Compound & Space group & Case & Functional & Remark & Result & experiment \\
\hline
ordered In₀.₅Ga₀.₅Se & P6₃mc & 2D sheet, 3 layers & LDA & doubtful & EA 4.42 eV & - \\
magnesia (MgO) & - & thin film exposing the (110) face, about 14 Å thick, with Ni for the outermost Mg & LDA & - & density of states within about 0.2 eV of the Fermi energy 0.377 states/eV per atom; spin polarisation near the Fermi level -88.84 %; maximum atom-resolved spin moment 1.472 μB & - \\
WMoGeSi₃ & Amm2 & - & PBE & - & a-axis lattice constant 4.602 Å; cell parameter along the b axis 4.601 Å; unit-cell parameter c 7.968 Å; theoretical density 8.597 g/cm³; nearest-neighbor distance averaged over all atoms 2.621 Å; closest atom–atom distance 2.595 Å & - \\
titanium orthosilicate (TiSiO₄) & Pmn2₁ & - & PBEsol & - & cell volume per atom 9.1 Å³/atom & - \\
HfTaC₂(110) surface & P4/mmm & 4.5 Å film & PBEsol & - & work function 3.17 eV & - \\
vanadium dioxide (VO₂) & - & thin film exposing the (100) face, about 9 Å thick & PBE & - & density of states within about 0.2 eV of the Fermi energy 0.372 states/eV per atom; spin polarisation near the Fermi level 99.49 %; maximum atom-resolved spin moment 1.584 μB & - \\
AlGaSeS & - & sheet & PET-OMat-S (machine-learned potential) & - & in-plane ⟨Y2D⟩ 67.09 N/m & - \\
InAl₂PAs₂(100) surface & I4̄m2 & 6.1 Å film & revTPSS & - & E_vac − E_VBM 5.15 eV & - \\
NiTi & - & (010) film, about 10 Å thick, with Co for the outermost Ni & PBEsol & - & nearest-neighbor distance averaged over all atoms 2.404 Å; thickness t measured between outermost atomic centres 7.783 Å; separation between a replacement atom and the closest atom in the rest of the thin film 2.327 Å & - \\
SrZn₂Sb₂ & P3̄m1 & - & PBE & - & a-axis lattice constant 4.568 Å; unit-cell parameter c 7.738 Å & a = 4.5, c = 7.716 Å (diffraction) \\
VMoN₂(101̄0) surface & P3̄m1 & 7.2 Å film & PBEsol & - & work function 4.52 eV & - \\
lithium gallium telluride (LiGaTe₂) & P4̄m2 & neutral interstitial Te, 32-atom cell & HSE06@PBE & - & calculated largest eigenvalue gap in the neighborhood of the Fermi level 1.242 eV; calculated energy gap between occupied and unoccupied states 1.242 eV & undoped LiGaTe2 (chalcopyrite, I-42d): band gap = 2.41 eV (single crystal, 298 K) \\
Ge3Si3N8 & P-6 & Ce substituting for Si, 1 in 6 & PBE & - & calculated largest eigenvalue gap in the neighborhood of the Fermi level 1.361 eV; calculated energy gap between occupied and unoccupied states 1.361 eV & - \\
CdBrI & - & 2D sheet, under -0.8% of biaxial strain in its plane & PBEsol & - & calculated largest eigenvalue gap in the neighborhood of the Fermi level 2.575 eV; calculated energy gap between occupied and unoccupied states 2.575 eV & - \\
In₆Te₅S & - & 2D sheet & RPBE & doubtful & E_vac − E_VBM 5.46 eV & - \\
hcp zinc(0001) surface & - & 9.9 Å film & PBEsol & doubtful & density of states within about 0.2 eV of the Fermi energy 0.178 states/eV per atom & - \\
antimony(III) telluride (Sb₂Te₃) & - & neutral vacancy on the Te sublattice (6-fold site) in a sheet, under -2% of biaxial strain in its plane, 45-atom cell & r²SCAN & doubtful: the moment doesn't fit the electron count, so bands are partly filled on this k-mesh & M_tot per cell 0.500 μB; maximum atom-resolved spin moment 0.036 μB & - \\
SrBaRhO4 & I4mm & - & SevenNet-0 (machine-learned potential) & - & cell volume per atom 15.1 Å³/atom & - \\
ordered GaP₀.₅As₀.₅(112̄0) surface & P3m1 & 3.9 Å film & PBE+D3(BJ) & - & γ_surf 0.70 J/m2 & - \\
CaF2-type cobalt disilicide(111) surface & - & 9.2 Å film & PW91 & - & work function 5.23 eV & CoSi2 (Fm-3m): work function = 4.4 eV (approximate mid-value of reported values) \\
TaNb₃As₂P₂ & Pmm2 & - & LDA & doubtful: it includes the strain energy of another functional's geometry & formation energy per atom -0.89 eV/atom & - \\
ordered Sn₀.₅Ge₀.₃Si₀.₂ & Cm & Al-for-Sn substitution (next to 4 Sn), 1 in 15 & r²SCAN & - & ΔE_sub -0.02 eV & - \\
Al2NP & P3m1 & (11-20) surface, 3.5 Å film & PBE & - & nearest-neighbor distance averaged over all atoms 1.919 Å; slab thickness between the outermost nuclei 2.775 Å; closest atom–atom distance 1.787 Å & - \\
Ga₂Al₂NAs₂P & Cm & - & RPBE & doubtful: it includes the strain energy of another functional's geometry & formation energy per atom -0.43 eV/atom & - \\